Calculated properties

MACE-MPA-0 (machine-learned potential) gives rhombohedral IrNi2Si4 in #166 a VRH shear modulus G of 51.58 GPa, an E_Hill of 140.9 GPa, an elastic modulus C11 of 214.6 GPa, an elastic modulus C12 of 163.1 GPa, an elastic modulus C13 of 123.7 GPa and an elastic modulus C33 of 343.0 GPa.

r2SCAN+rVV10 predicts that triclinic PtSCl2 in #2 (-1.2% biaxial strain parallel to (100)) has a cell volume per atom of 23 Å³ per atom.

r2SCAN gives hexagonal In2ZrC in #194 a formation energy per atom of 0.6 eV/atom.

PET-OMat-S (machine-learned potential) gives KAgGe2H6 in Pm a VRH shear modulus G of 3.37 GPa, an E_Hill of 8.74 GPa, a ν (Hill average) of 0.298, a longitudinal acoustic velocity (polycrystalline average) of 2.109 km s⁻¹, an aggregate shear-wave velocity VS of 1.131 km s⁻¹ and a Debye temperature derived from elastic moduli of 141.4 K.

HSE06 predicts that wurtzite-stannite Cu2ZnSnS4 (-2.4% biaxial strain parallel to (010)) has a cell parameter a of 7.468 Å, a b-axis length of 6.811 Å, a c lattice constant of 6.178 Å, a density of 4.644 g/cc, a mean nearest-neighbour (NN) spacing of 2.315 Å and a minimum first-shell distance around Cu of 2.294 Å. In the lab, unstrained Cu2ZnSnS4 (tetragonal) shows a density of 4.55 g/cm³ (calculated from X-ray cell).

PBEsol gives tetragonal Co3Ga2Al in #139 (ordering with I4/mmm symmetry, 56% of pairs unlike) a cell volume per atom of 11 Å³ per atom.

PBEsol predicts that cubic ZrFeCo4 in #216 (-3.6% biaxial strain parallel to (001)) has a cell volume per atom of 12 Å³ per atom.

r2SCAN predicts that monoclinic CuAgSbO3 in #7 has a calculated smallest direct gap of 1.406 eV.

PET-OMat-S (machine-learned potential) predicts that YCrFeCoC in Pmmm (remark: without LO-TO splitting) has a highest-frequency Γ mode without LO–TO splitting of 569 cm-1.

TM gives rhombohedral Ba2SrRuSe6 in #148 an average DOS within approximately ±0.2 eV of the Fermi level of 0.649 states/eV per atom, a spin polarization ratio near the Fermi energy of -1.72 % and a largest atomic spin magnetic moment of 1.344 Bohr magnetons.

HSE06+D3 gives trigonal In4Ga2Se5S in #156 ([1-100] axis strained uniaxially by +1.2%) a CBM effective mass of 0.15 m_e.

SG4 gives orthorhombic TiAu4 in #62 (+1.5% biaxial strain parallel to (001), zero out-of-plane strain) an average DOS within approximately ±0.4 eV of the Fermi level of 0.474 states/eV per atom.

LDA gives orthorhombic Hf2ZnAl in #38 an average DOS within approximately ±0.2 eV of the Fermi level of 0.890 states/eV per atom, an average Fermi velocity of 3.485 10⁵ m/s and a total-energy difference E − E_Pmmm of -12.94 meV atom⁻¹.

PET-MAD-S 1.6+D3(BJ) (machine-learned potential) predicts that triclinic C26H12F6N2S4 in #2 (remark: doubtful: the cell isn't fully relaxed) has a cell volume per atom of 11 Å³ per atom. When C26H12F6N2S4 (P-1) is measured, the volume is 11.30 Å³/atom (296 K, diffraction).

r2SCAN gives orthorhombic Hf4IrRhCo2 in #38 a cell volume per atom of 17 Å³ per atom.

PBEsol gives B2PN in I-42d an aggregate shear-wave velocity VS of 8.320 km s⁻¹ and a Debye temperature derived from elastic moduli of 1333 K.

HSE06 gives cubic MnHg3Se4 in #215 (remark: doubtful) a calculated Eg of 0.3 eV.

PBEsol gives orthorhombic Ta2OsIr2NiZn2 in #21 (ordered, space group C222) a formation energy per atom of -0.4 eV/atom.

PET-OMat-S (machine-learned potential) predicts that monoclinic ordered In0.6Al0.4P in #12 (+1.2% biaxial strain parallel to (001)) has an E_strained − E_unstrained of 2.513 meV atom⁻¹ and an average in-plane normal stress (+ tensile, − compressive) of 1.745 GPa.

v2-sregTM gives orthorhombic BaPdRhGe2 in #22 (ordered, space group I-4m2) an average DOS within approximately ±0.4 eV of the Fermi level of 0.593 states/eV per atom.

PET-OMAD-S (machine-learned potential) predicts that cubic ScHfIn4 in #216 has a lowest ω_opt(Γ) (< 0 if imaginary) of -48.97 cm-1.

PBEsol+SOC gives cubic Rb3ReH6 in #225 a net magnetization of 0.2 μB per atom.

PET-OMat-S (machine-learned potential) gives tetragonal La3RhSe2 in #139 a formation energy per atom of -1.5 eV/atom.

SCAN+rVV10 predicts that tetragonal TmMn2Sn2 in #139 (with the lattice vectors of TmMn2Ge2) has an average DOS within approximately ±0.2 eV of the Fermi level of 0.821 states/eV per atom, a spin polarization ratio near the Fermi energy of -65.74 % and a largest atomic spin magnetic moment of 2.317 Bohr magnetons.

PBEsol gives rhombohedral Rb2Pb2AsP in #160 a CBM effective mass of 0.44 m_e.

r2SCAN predicts that Tl5CuO2Te in P4/mmm has a cell volume per atom of 28 Å³ per atom.

r2SCAN predicts that trigonal V2MoO6 in #162 (with the lattice vectors of Ta2MoO6) has a mean nearest-neighbour (NN) spacing of 2.059 Å and an avg. NN distance at the V site (6 neighbors) of 2.060 Å.

r2SCAN+rVV10 gives CSe2 in P63/mmc a formation energy per atom of 1.7 eV/atom.

r2SCAN gives trigonal CsMnCoCl6 in #149 (remark: doubtful: the run may have ended in a false, metastable or unconverged electronic or spin state) a largest atomic spin magnetic moment of 4.344 Bohr magnetons.

PBEsol gives cubic Pb2AlTaO6 in #225 a calculated Eg of 2.6 eV.

PBEsol gives IrMn7 in Fm-3m (remark: doubtful) an average DOS within approximately ±0.2 eV of the Fermi level of 1.398 states/eV per atom, a spin polarization ratio near the Fermi energy of 5.92 % and a largest atomic spin magnetic moment of 1.621 Bohr magnetons.

LDA gives trigonal TiCo2NiSi5 in #156 an average DOS within approximately ±0.2 eV of the Fermi level of 0.425 states/eV per atom.